At the DFT (r2SCAN) level, the (021) facet of Al₅Ge [Cmmm, No. 65] shows a work function φ of 4.21 eV.
At the DFT-PBEsol level, the (105) facet of Fe₅AlSi₄ [P4/mmm, No. 123] (no spin) shows a work function φ of 5.01 eV.
At the DFT (r2SCAN) level, the (101̄0) facet of Hf₃InC₂ [P6₃/mmc, No. 194] shows a work function φ of 3.70 eV.
At the DFT (r2SCAN) level, the (110) facet of VFe₄Co [P4/mmm, No. 123] shows a work function φ of 4.83 eV.
According to DFT (r2SCAN), the (110) facet of Fe₈Co₂Ga [C2/m, No. 12] has a work function φ of 3.84 eV.
According to DFT (LDA), the (0001) surface of La5Si3 [P63/mcm] has a work function φ of 2.56 eV.
At the DFT-PBEsol level, the (310) facet of Cr₃RhN [Pm3̄m, No. 221] shows a work function φ of 4.30 eV.
According to r2SCAN+rVV10, the (111) facet of Th₂ZnGa₃ [Fmmm, No. 69] has a work function φ of 3.96 eV.
According to DFT (r2SCAN), the (110) facet of Y₃InN [Pm3̄m, No. 221] has a work function φ of 2.71 eV.
According to DFT (r2SCAN), the (101̄) facet of Tb₃GaS₂ [C2/m, No. 12] has a work function φ of 3.37 eV.
At the DFT (r2SCAN) level, the (012) facet of Ba₅Rh₁₄B₁₀ [Fmmm, No. 69] shows a work function φ of 2.09 eV.
According to DFT (r2SCAN), the (10-13) surface of Hf2Rh3Cd [P-3m1] has a work function φ of 4.34 eV.
According to DFT-PBEsol, the (100) facet of Ta₅Ru₆Rh [Immm, No. 71] has a work function φ of 4.71 eV.
At the r2SCAN+rVV10 level, the (201) facet of CaB₄ [P4/mbm, No. 127] shows a work function φ of 3.16 eV.
At the DFT (r2SCAN) level, the (310) facet of KB₆ [Pm3̄m, No. 221] shows a work function φ of 3.51 eV.
At the DFT (r2SCAN) level, the (105) facet of Ca₄In₂N [I4₁/amd, No. 141] shows a work function φ of 2.76 eV.
According to r2SCAN+rVV10, the (101̄1) facet of Ti₃NiZn₂ [P3̄m1, No. 164] has a work function φ of 3.82 eV.
At the r2SCAN+rVV10 level, the (001) facet of Ti₂CuSb₃ [P4̄m2, No. 115] shows a work function φ of 4.57 eV.
According to DFT (r2SCAN), the (02-21) surface of Sr2Rh3Cu [R-3m] has a work function φ of 2.99 eV.
According to r2SCAN+rVV10, the (121) surface of Ni8GaAs2 [Immm] (no spin) has a work function φ of 4.74 eV.
At the DFT (r2SCAN) level, the (103) facet of MnPd₇P₂ [I4/mmm, No. 139] shows a work function φ of 4.50 eV.
According to r2SCAN+rVV10, the (110) facet of D03 Ta₃W [Fm3̄m, No. 225] has a work function φ of 4.94 eV.
At the DFT (r2SCAN) level, the (311̄) facet of Sc₂Ti₂N₃ [C2/m, No. 12] shows a work function φ of 3.05 eV.
According to r2SCAN+rVV10, the (001) facet of NbTe₃ [P2₁/m, No. 11] has a work function φ of 4.46 eV.
At the r2SCAN+rVV10 level, the (111) facet of CaIn₃ [Pm3̄m, No. 221] shows a work function φ of 3.72 eV.
At the DFT (r2SCAN) level, the (101̄0) facet of Ti₆Ga₂O [P3̄m1, No. 164] shows a work function φ of 4.10 eV.
According to DFT (r2SCAN), the (211) facet of ordered Hf₀.₅Zr₀.₅Tc [Fm3̄m, No. 225] has a work function φ of 3.79 eV.
According to DFT (r2SCAN), the (100) facet of Y₆Ag₅Tl [Cmmm, No. 65] has a work function φ of 3.45 eV.
At the r2SCAN+rVV10 level, the (101̄2) facet of 2H-TaS₂ shows a work function φ of 5.67 eV. Experimentally, TaS2 (P63/mmc) has a work function of 5.6 eV.
At the DFT (r2SCAN) level, the (112) facet of PdAg₃ [I4/mmm, No. 139] shows a work function φ of 4.51 eV.
At the DFT-PBEsol level, the (311) facet of C15 Laves phase CeIr₂ shows a work function φ of 3.76 eV.
At the DFT (r2SCAN) level, the (100) surface of SrAu2Al5 [Immm] shows a work function φ of 4.19 eV.